DFT results

| Formula | Symmetry | Case | observed | Theory | Remark | Result |
|---|---|---|---|---|---|---|
| Al$_{7}$P$_{5}$Se$_{3}$(01-11) surface | P3m1, #156 | - | - | r2SCAN+rVV10 | - | surface formation energy 1.02 J m⁻² |
| La19Ni11O40 | P1 | - | - | r2SCAN+U | - | bulk modulus B 135 GPa |
| YHfN2 | R-3m | - | - | r2SCAN | - | D$_{calc}$ 9.52 g/cm^3; cohesive energy E$_{c}$ 6.99 eV/atom; N(E$_{F}$) 0.212 per eV per atom |
| Ag$_{2}$HfO$_{3}$(11-20) surface | P6$_{3}$/mcm, #193 | - | - | r2SCAN | - | surface formation energy 0.70 J m⁻² |
| BCaClN$_{2}$Sr | R3m, #160 | - | - | r2SCAN | - | formation energy from the elements -1.72 eV/atom |
| pyrochlore O$_{7}$V$_{2}$Y$_{2}$ | - | - | - | harmonic phonons (r2SCAN+U, with PBEsol+U's Born charges) | - | softest zone-centre optic mode frequency (r²SCAN+U, negative when imaginary) 64 1/cm; r2SCAN+U maximum zone-center phonon frequency without the nonanalytic correction 744 1/cm; lowest phonon frequency at cell-doubling wave vectors (r2SCAN+U, negative if imaginary) -189 1/cm; lowest phonon frequency ω$_{min}$ in r2SCAN+U (negative if imaginary, otherwise set to 0) -189 1/cm; highest r2SCAN+U phonon frequency 764 1/cm |
| aragonite-type lanthanum borate | - | - | volume = 12.52 Å³/atom (diffraction) | HSE06 | - | volume 12.4 A^3/atom |
| Ag2GaAlTe4 | I-4 | (102) surface | - | r2SCAN+rVV10 | - | surface formation energy 0.46 J m⁻² |
| Mg$_{2}$O$_{4}$Pd | Imma, #74 | - | - | DD-RSH-CAM with spin-orbit coupling | - | calculated band-gap energy 3.87 eV |
| MgN$_{6}$Sc$_{4}$Zr | C2/m, #12 | - | - | r2SCAN | - | formation energy from the elements -1.99 eV/atom |
| AgBaLuSe$_{3}$ | Cmcm, #63 | - | - | DD-r2SCANH with spin-orbit coupling | - | DD-r²SCANH direct–fundamental gap difference E$_{g}$,dir − E$_{g}$ 0.30 eV |
| ordered SnTe$_{0.5}$Se$_{0.5}$(11-20) surface | R3m, #160 | - | - | r2SCAN+rVV10 | perhaps lowered by a distortion | surface formation energy 0.39 J m⁻² |
| Cu$_{2}$MgO$_{4}$Ti | C2/m, #12 | - | - | HSE06 | - | calculated band-gap energy 2.06 eV |
| LiN$_{3}$Nb$_{6}$S$_{6}$ | P-31m, #162 | - | - | a learned potential, on slabs that it relaxed and DFT didn't | - | average surface energy of the equilibrium crystal shape from slabs relaxed with a machine-learned potential rather than DFT 0.60 J m⁻²; relative area of the predominant {hkl} family on the equilibrium crystal shape (ECS), from MLIP-optimized slabs without DFT reoptimization 49 %; equilibrium morphology flatness from MLFF-optimised slabs without DFT re-optimisation 2.53; elongation of the Wulff construction from slabs optimized with a machine learning interatomic potential but not with DFT 1; Wulff shape sphericity (MLIP-relaxed slabs, no DFT relaxation) 0.76 |
| PbY4Te3 | I4/mmm | - | - | r2SCAN+rVV10 | - | bulk modulus B 65 GPa |
| Li5GeS2 | P-3m1 | - | - | r2SCANh | - | formation energy from the elements -1.20 eV/atom |